Computed values

At the HSEsol level, cubic perovskite cesium lead chloride shows a volume of 35.6 Å³/atom. When CsPbCl3 (Pm-3m) is measured, the volume is 35.22 Å³/atom (diffraction). At the r2SCAN+rVV10 level, barium hydroxide (P6_3mc) shows an energy of formation of -1.88 eV/atom. In experiments on Ba(OH)2 (phase not stated), the formation enthalpy is -944.7 kJ/mol (298 K). At the r2SCAN level, Ir1 Pt1 W1 (Pnma) shows a density of 21.16 g/cm³, an energy above competing phases of 53 meV/atom, a cohesive energy of 7.23 eV/atom and a states at Fermi level of 0.47 per eV per atom. According to PBE, Co4 La1 Si4 (I4/m) has a shear modulus of 57 GPa and a Young's modulus of 152 GPa. According to r2SCAN, Ba2 C1 Mn2 P2 (C2/m) has a largest atomic moment of 3.66 μB, a magnetisation of 0.00 T, a size of the spin polarisation at Fermi level of 0.0 % and a lead of parallel spins over the best other order of -434 meV per magnetic atom. At the r2SCAN+rVV10 level, Rb2CuInCl6 (Fmm2) shows a theoretical band gap of 1.45 eV. At the r2SCAN level, ordered inverse spinel magnesium orthotitanate shows a theoretical band gap of 3.97 eV. At the r2SCAN level, Cu1 Mo1 O6 Pb2 (C2/c) shows a volume of 17.5 Å³/atom. According to r2SCAN+rVV10, K1 Mn1 P1 (P4/nmm) has a largest atomic moment of 3.89 μB, a magnetisation of 0.00 T and a lead of parallel spins over the best other order of -472 meV per magnetic atom. Experimentally, it has an ordered moment of 3.96 μB (powder, for Mn, 12 K, neutron diffraction). According to r2SCAN, copper hydroxyfluoride (P2_1) has a density of 4.53 g/cm³, an energy above competing phases of 23 meV/atom and a cohesive energy of 3.77 eV/atom. According to HSE06, HPC-bismuth(III) oxide has a theoretical least direct gap of 2.64 eV. Experiment gives Bi2O3 (β, tetragonal, P-421c) a band gap of 2.58 eV. At the r2SCAN level, iron(III) oxide (P-1) shows a volume of 10.8 Å³/atom. Measurements on Fe2O3 (R-3c) find a volume of 10.06 Å³/atom (diffraction).